| Compound | Symmetry | System | Functional | Remark | Result | expt. |
|---|---|---|---|---|---|---|
| spinel ZnGa2O4 | Fd-3m | - | r2SCAN | - | electronic dielectric permittivity εel (r2SCAN meta-GGA) 3.84 | electronic permittivity 3.78 (single crystal, infrared ellipsometry) |
| Pt2TiO6 | P4_2/mnm, No. 136 | temperature: 300, mass of: Pt, mass: 47.9 | Boltzmann equation in the hybrid HSE06, with Pt's mass set to 47.9 | - | average κL at room temperature (HSE06 BTE, one element's mass modified) 36.19 W/m-K; largest principal value of the HSE06 BTE lattice thermal conductivity tensor at room temperature after mass substitution on one element 40.42 W/m-K; lowest directional κL at room temperature from the HSE06 phonon Boltzmann transport equation with one element's mass modified 34.08 W/m-K; HSE06 BTE anisotropy factor of κ_lat (max/min over directions) at room temperature with the mass of one atomic species changed 1.19; isotopically pure κ_lat at room temperature (orientational average, phonon BTE, HSE06, mass substitution on one element) 36.75 W/m-K; mean frequency-normalised phonon broadening at room temperature from HSE06 Boltzmann transport with one element's atomic mass artificially changed 0.67 % | - |
| RbTaS2(0001) surface | P6_3/mmc, No. 194 | - | r2SCAN | may be polar | specific surface energy 1.1 J m⁻² | - |
| CaPd2In | Fm-3m | - | r2SCAN, for the best-conducting or the mean polarisation | above a zero of ε1 at 4.41 eV that is too damped to count | lowest plasmon resonance energy (max-conductivity or avg. polarization) 11.65 eV | - |